First-principles data

DFT (PBEsol) predicts that CdO (Fm-3m, no. 225) (+0.8% biaxial strain in the (001) plane) has a volume of 13 Å³/atom. In the lab, unstrained CdO (Fm-3m) shows a volume of 12.95 Å³/atom (diffraction). r²SCAN+D3(BJ) gives Lu2PbI2 (R-3m, no. 166) (-2.25% biaxial strain in the (0001) plane, other dimensions held) a lowest optical phonon at the zone centre (negative if imaginary) of 58.32 cm⁻¹. DFT (PBEsol) predicts that MgCrO4 (P2_1/c, no. 14) has an elastic Debye temperature of 202.5 K. GW (G0W0@PBE) gives HgBe3S2Se2 (Pmm2, no. 25) (+1.6% biaxial strain in the (001) plane) a calculated smallest direct gap of 2.532 eV. r²SCAN+rVV10 predicts that ScGe2SbSe5 (Cm, no. 8) has a formation energy of -0.7 eV/atom. HSE06 hybrid DFT gives BaSrMgMoO6 (F-43m) an electron effective mass of 1.06 m_e. PET-OMAD-S (machine-learned potential) predicts that PdAlSn (F-43m, no. 216) has a shear modulus (Hill average) of 32.62 GPa, a Young's modulus (Hill average) of 88.03 GPa, a highest zone-centre vibration of the computed cell of 245.7 cm⁻¹, an energy of mixing from PdAl2 and PdSn2 in the Fm-3m structure of -9.735 meV/atom, a Poisson's ratio (Hill average) of 0.349 and a longitudinal speed of sound in a polycrystal of 4.414 km/s. PET-OMAD-S (machine-learned potential) gives Be2Hg4Se5Te (P3m1, no. 156) an elastic constant C44 of 17.32 GPa, a Poisson's ratio (Hill average) of 0.364, a longitudinal speed of sound in a polycrystal of 3.128 km/s, a transverse speed of sound in a polycrystal of 1.448 km/s and an elastic Debye temperature of 165.2 K. HSE06 hybrid DFT predicts that CaScLi2Ga2 (P-3m1, no. 164) has an elastic constant C33 of 76.82 GPa, an elastic constant C44 of 20.90 GPa, a Poisson's ratio (Hill average) of 0.211, a longitudinal speed of sound in a polycrystal of 5.052 km/s, a transverse speed of sound in a polycrystal of 3.057 km/s and an elastic Debye temperature of 365.1 K. r2SCAN meta-GGA predicts that LaCoRh (Imma) (on the lattice of LaIrRh) has a lowest optical phonon at the zone centre (negative if imaginary) of 78.46 cm⁻¹. r2SCAN meta-GGA predicts that Ga8PAs5Sb2 (R3m, no. 160) has a volume of 24 Å³/atom. TASK gives Sn3Si6C (Imm2, no. 44) (+1% biaxial strain in the (001) plane) a density of states within about 0.2 eV of the Fermi level of 0.129 states/eV per atom. PET-OMat-S (machine-learned potential) gives LaAuAlSi2 (I4mm, no. 107) a shear modulus (Hill average) of 32.20 GPa, a Young's modulus (Hill average) of 86.42 GPa, an elastic constant C11 of 119.7 GPa, an elastic constant C12 of 83.46 GPa, an elastic constant C13 of 68.76 GPa and an elastic constant C33 of 138.6 GPa. Stillinger-Weber (force field) gives Hg5Se3Te2 (R3m, no. 160) (remark: without LO-TO splitting) a highest zone-center phonon of 209 cm-1. DFT (PBEsol) gives Mn3Pb (P4mm) (on the lattice of Mn3Sn) a density of states within about 0.4 eV of the Fermi level of 0.903 states/eV per atom, a highest zone-centre vibration of the computed cell of 277.3 cm⁻¹ and a largest spin moment on one atom of 2.710 μB. MACE-MPA-0 (machine-learned potential) gives Ba2SiGeO6 (P2_1, no. 4) a shear modulus (Hill average) of 26.20 GPa, a Young's modulus (Hill average) of 67.13 GPa, a highest zone-centre vibration of the computed cell of 956.9 cm⁻¹, an energy of mixing from BaSiO3 and BaGeO3 in the P212121 structure of 2.488 meV/atom, a Poisson's ratio (Hill average) of 0.281 and a longitudinal speed of sound in a polycrystal of 4.361 km/s. r2SCAN meta-GGA gives CaBiO2I (Cmcm, no. 63) (remark: doubtful: two programs disagree under PBEsol) a hole mass (harmonic mean over directions) of 0.856 m_e. HSE06 hybrid DFT gives SrRh2As2 (I4/mmm) a calculated band gap of 0.0 eV. HSE06 hybrid DFT gives AuCu (I41/amd) a density of states within about 0.2 eV of the Fermi level of 0.224 states/eV per atom and a mean Fermi velocity of 14.00 10⁵ m/s. HSE06 hybrid DFT predicts that Al5C3N (P6_3mc, no. 186) (-1% biaxial strain in the (0001) plane) has a calculated band gap of 1.7 eV. As measured, unstrained Al5C3N (alloy, P63/mmc) has a band gap of 2.2 eV. r2SCAN meta-GGA gives Ba2CaScSb2 (P-4m2, no. 115) a volume of 35 Å³/atom. r2SCAN meta-GGA predicts that YCu4Zn2 (I4/mmm, no. 139) (+2.25% biaxial strain in the (001) plane, other dimensions held) has a density of states within about 0.2 eV of the Fermi level of 0.454 states/eV per atom and a mean in-plane stress, positive in tension of 5.429 GPa. r2SCAN meta-GGA predicts that Y4PdZn (P4/mmm, no. 123) has a volume of 26 Å³/atom. DFT (PBEsol) predicts that ZrNb3Al2C2 (P3m1, no. 156) has a lowest optical phonon at the zone centre (negative if imaginary) of 79.99 cm⁻¹, a resistivity from phonons at 300 K (in the basal plane) of 22.07 μΩ cm, a resistivity from phonons at 300 K (along c) of 68.33 μΩ cm, an electron-phonon coupling constant λ of 0.370 and an electrons' mean free path at 300 K of 6.620 nm.